Simulation summary

ZnHgCd4Te6 (R3, rhombohedral) was studied in DFT (r2SCAN), where its calculated widest gap near the Fermi level equals 0.882 eV and its calculated gap between filled and empty levels equals 0.882 eV. Within TM, Ga2Ca3O6 (I4/mmm, tetragonal) is found to have a calculated widest gap near the Fermi level of 1.682 eV and a calculated gap between filled and empty levels of 1.682 eV. Within DFT (r2SCAN), a neutral native Os interstitial in OsSr2H6 (Fm-3m, cubic) (72-atom cell) is found to have a calculated widest gap near the Fermi level of 0.857 eV and a calculated gap between filled and empty levels of 0.000 eV. Within DFT (r2SCAN), Si substituting for As (site 3 of 6) in Al5In2As6Sb (R3m, rhombohedral) (4.17% Si) (remark: doubtful) is found to have a calculated widest gap near the Fermi level of 0.389 eV. As measured, SnS (orthorhombic (GeS-type, Pnma)) has a band gap of 1.09 eV (single crystal, 300 K, optical absorption). Within r2SCAN+rVV10, SnS (stannous sulfide) (P2_1/m, monoclinic) is found to have a calculated widest gap near the Fermi level of 0.405 eV and a calculated gap between filled and empty levels of 0.405 eV. In the lab, LiNbO3 (R3c) shows an optical gap of 3.83 eV (optical absorption). ferroelectric LiNbO3 (R3c) was studied in PBEsol0, where its calculated widest gap near the Fermi level equals 5.754 eV and its calculated gap between filled and empty levels equals 5.754 eV. Measurements on undoped YNbO4 (monoclinic fergusonite, C2/c) find a band gap of 4.56 eV (powder, 300 K, diffuse reflectance). Within hybrid DFT (HSE06), Bi substituting for Nb in tetragonal yttrium orthoniobate (I4_1/a, tetragonal) (25% Bi) (remark: doubtful: the cells may differ in a second way, such as a distortion that only some of them made, so their differences needn't come from the stated change) is found to have a calculated widest gap near the Fermi level of 3.794 eV and a calculated gap between filled and empty levels of 3.794 eV. Ge substituting for P (site 2 of 2) in Cu3P2O8 (R3, rhombohedral) (1 in 4) was studied in r2SCAN-L (remark: not the ground state), where its calculated widest gap near the Fermi level equals 2.187 eV and its calculated gap between filled and empty levels equals 0.424 eV. A two-dimensional structure of AsP was studied in HISS, where its calculated widest gap near the Fermi level equals 2.805 eV and its calculated gap between filled and empty levels equals 2.805 eV. A neutral P-on-Ag antisite in AuAgK4P2 (C2/m, monoclinic) (32-atom cell) was studied in hybrid DFT (HSE06), where its calculated widest gap near the Fermi level equals 1.358 eV and its calculated gap between filled and empty levels equals 1.358 eV. Within hybrid DFT (HSE06), Cl substituting for S (site 3 of 4) in Hg2Zn3S4Se (Cm) (1 in 20) is found to have a calculated widest gap near the Fermi level of 1.592 eV and a calculated gap between filled and empty levels of 0.000 eV. Within DFT (LDA), In substituting for Pb (site 1 of 2) in Pb2ScNaO6 (R3, rhombohedral) (1 in 6) is found to have a calculated widest gap near the Fermi level of 0.930 eV and a calculated gap between filled and empty levels of 0.000 eV. MgZnSe2 (Cm) was studied in GW (G0W0 from PBE), where its calculated widest gap near the Fermi level equals 2.993 eV and its calculated gap between filled and empty levels equals 2.993 eV. In the lab, Zn2GeO4 (R-3) shows a band gap of 4.6 eV (willemite). Zn2GeO4 (zinc orthogermanate) (R-3, rhombohedral) was studied in hybrid DFT (HSE06), where its calculated widest gap near the Fermi level equals 4.043 eV and its calculated gap between filled and empty levels equals 4.043 eV. Within hybrid DFT (HSE06), Hg substituting for Cd in stannite SnCdCu2Te4 (1 in 4) is found to have a calculated widest gap near the Fermi level of 0.559 eV and a calculated gap between filled and empty levels of 0.559 eV. Within HISS, CsAlCl4 (caesium tetrachloroaluminate) (Pnma, orthorhombic) is found to have a calculated widest gap near the Fermi level of 7.636 eV and a calculated gap between filled and empty levels of 7.636 eV. Si substituting for P in MoKPO5Cl (P4/nmm, tetragonal) (1 in 4) was studied in DFT (r2SCAN), where its calculated widest gap near the Fermi level equals 1.926 eV and its calculated gap between filled and empty levels equals 0.026 eV. Within hybrid DFT (HSE06), Mn substituting for Cu in InCuMg2S4 (I-42m, tetragonal) (1 in 4) (remark: doubtful: the moment doesn't fit the electron count, so bands are partly filled on this k-mesh) is found to have a calculated widest gap near the Fermi level of 1.993 eV, a calculated gap between filled and empty levels of 0.000 eV, a net spin moment of the cell of 4.25 μB and a largest spin moment on one atom of 4.364 μB. Within r2SCAN+rVV10, Te substituting for Br (23-fold site) in Sr7H12Br2 (P-6) (1 in 4) is found to have a calculated widest gap near the Fermi level of 3.773 eV and a calculated gap between filled and empty levels of 0.000 eV. As measured, undoped Mg2PN3 (Cmc21) has a band gap of 5.3 eV (powder, N K-edge X-ray emission and absorption spectroscopy). Re substituting for Mg in wurtzite-derived Mg2PN3 (1 in 16) was studied in N12 (remark: doubtful), where its calculated widest gap near the Fermi level equals 1.212 eV. BaH2O7Br2 (C2/c) was studied in hybrid DFT (HSE06), where its calculated widest gap near the Fermi level equals 6.211 eV and its calculated gap between filled and empty levels equals 6.211 eV. A neutral interstitial Li atom in RuLa2SrO6 (R-3, rhombohedral) (30-atom cell) was studied in hybrid DFT (HSE06), where its calculated widest gap near the Fermi level equals 1.697 eV, its calculated gap between filled and empty levels equals 1.697 eV, its net spin moment of the cell equals 5 μB and its largest spin moment on one atom equals 1.376 μB. As substituting for S (site 3 of 4) in Cd6ZnS4Se3 (R3m) (1 in 12) was studied in hybrid DFT (HSE06), where its calculated widest gap near the Fermi level equals 1.338 eV and its calculated gap between filled and empty levels equals 0.000 eV. Sn substituting for Y in TlYSeTe (R3m, rhombohedral) (1 in 7) was studied in hybrid DFT (HSE06), where its calculated widest gap near the Fermi level equals 1.465 eV and its calculated gap between filled and empty levels equals 0.000 eV. As measured, undoped ScVO4 (I41/amd) has an optical gap of 3.49 eV (77 K, lowest band of the luminescence excitation spectrum). Ti substituting for V in ScVO4 (Cmcm) (1 in 6) was studied in hybrid DFT (HSE06), where its calculated widest gap near the Fermi level equals 3.600 eV, its calculated gap between filled and empty levels equals 0.470 eV, its net spin moment of the cell equals 1 μB and its largest spin moment on one atom equals 0.385 μB. LuH2O2Cl (Pnma) was studied in DFT (r2SCAN), where its calculated widest gap near the Fermi level equals 5.407 eV and its calculated gap between filled and empty levels equals 5.407 eV. Within hybrid DFT (HSE06), a neutral Li vacancy in LiCuAl2Se4 (I-4) (64-atom cell) is found to have a calculated widest gap near the Fermi level of 2.734 eV and a largest spin moment on one atom of 0.066 μB. Within DFT (LDA), Te substituting for Br in Sr2H2BrI (P4mm, tetragonal) (1 in 4) is found to have a calculated widest gap near the Fermi level of 2.375 eV and a calculated gap between filled and empty levels of 0.000 eV. In2Ni2La6SbS13 (P3, trigonal) was studied in SOGGA (remark: not the ground state), where its calculated widest gap near the Fermi level equals 0.934 eV. Within hybrid DFT (HSE06), a neutral Po-on-Sr antisite in MgSr2PoO6 (C2/m, monoclinic) (30-atom cell) (remark: doubtful) is found to have a calculated widest gap near the Fermi level of 1.490 eV. Within hybrid DFT (HSE06), As substituting for Se (next to 5 Cd and 1 Mg) in Cd2MgSe3 (C2/m, monoclinic) (1 in 18) is found to have a calculated widest gap near the Fermi level of 0.504 eV and a calculated gap between filled and empty levels of 0.000 eV. Within TM, GeSi2 (P2_1/m, monoclinic) is found to have a calculated widest gap near the Fermi level of 0.460 eV and a calculated gap between filled and empty levels of 0.460 eV.